First-principles data

rock salt PbTe, (001) face, 19.3 Å thick film; r2SCAN; CBM depth below vacuum 3.46 eV [experiment: PbTe (Fm-3m): electron affinity = 4.6 eV (photoemission)]
MoGeSi (#65), (100) face, 9.3 Å thick film; optB88-vdW (remark: doubtful: it includes the strain energy of another functional's geometry); γ_surf 1.96 J/m2